Simulation summary

LDA predicts that orthorhombic I has a volume of 37.1 Å³ per atom. In experiments on it, the volume is 42.63 Å³/atom (diffraction). mBEEF predicts that MgSbTe2Br (C2/m) (on the lattice of MgSbTe2I) has a calculated smallest direct gap of 1.478 eV. LDA gives CrAl (Pm-3m) a density of states within about 0.4 eV of the Fermi level of 1.285 states/eV per atom and a largest spin moment on one atom of 2.346 μB. PBEsol gives BiTe (Fm-3m) (+0.75% biaxial strain in the (001) plane) a calculated band gap of 0.00 eV.